At the HSE level, Zn3Li2Ge3O4N4 (space group P2221, orthorhombic) shows a volume per atom of 11 Å³ per atom. At the r2SCAN+U level, Ti2YSrO6 (space group Pc, monoclinic) shows a volume per atom of 12 Å³ per atom. At the r²SCAN level, CaSi4C4 (space group R-3m) shows a volume per atom of 12 Å³ per atom. At the HSE level, Al2Ga4P4S3 (space group Cmc21, orthorhombic) shows a volume per atom of 21 Å³ per atom. According to r2SCAN+rVV10, aluminium arsenide (space group Pbam, orthorhombic) has a volume per atom of 23 Å³ per atom. Measurements on AlAs (F-43m) find a volume of 22.67 Å³/atom (diffraction). At the r²SCAN level, scheelite-type yttrium chromate(V) shows a volume per atom of 12 Å³ per atom. Experiment gives YCrO4 (I41/amd) a volume of 13.17 Å³/atom (diffraction). According to r2SCAN+rVV10, In2TlKTeSe3 (space group C2, monoclinic) has a volume per atom of 29 Å³ per atom. According to r²SCAN, TiMo4N3 (space group Cmcm) has a volume per atom of 11 Å³ per atom. At the r²SCAN level, TaCuSe2 (space group P63mc, hexagonal) shows a volume per atom of 19 Å³ per atom. According to r²SCAN, CuLuO2 (space group R-3m, rhombohedral) has a volume per atom of 14 Å³ per atom. At the r²SCAN level, LaAgO2 (space group P63/mmc) shows a volume per atom of 19 Å³ per atom. According to r²SCAN, YTiOF5 (space group I4mm) has a volume per atom of 17 Å³ per atom. At the r²SCAN level, Ti9Sc8ZnN18 (space group P-31m, trigonal) shows a volume per atom of 10 Å³ per atom. At the r²SCAN level, WBO3 (space group R-3c, rhombohedral) shows a volume per atom of 10 Å³ per atom. According to r²SCAN, GaZnCsTe3 (space group C2/c, monoclinic) has a volume per atom of 36 Å³ per atom. At the HSE level, La5Bi2Th3SbO8Te (space group P4mm) shows a volume per atom of 22 Å³ per atom. According to r2SCAN+rVV10, defect chalcopyrite mercury indium selenide has a volume per atom of 29 Å³ per atom. In experiments on it, the volume is 28.00 Å³/atom (diffraction). According to r²SCAN, SnGa4Mg2 (space group I4/mmm, tetragonal) has a volume per atom of 20 Å³ per atom. According to r2SCAN+rVV10, Sn2Sb (space group I41/amd) has a volume per atom of 28 Å³ per atom. According to r²SCAN, GaInMgTe2Se2 (space group C2, monoclinic) has a volume per atom of 31 Å³ per atom. At the r²SCAN level, LiC6 (space group P63/mmc, hexagonal) shows a volume per atom of 8 Å³ per atom. At the r2SCAN+rVV10 level, double half-Heusler InNi2Ti2Sb shows a volume per atom of 17 Å³ per atom. According to r2SCAN+rVV10, BiNOF6 (space group Pa-3, cubic) has a volume per atom of 14 Å³ per atom. According to r2SCAN+U, V2TiCrCa4O12 (space group P-1, triclinic) has a volume per atom of 11 Å³ per atom.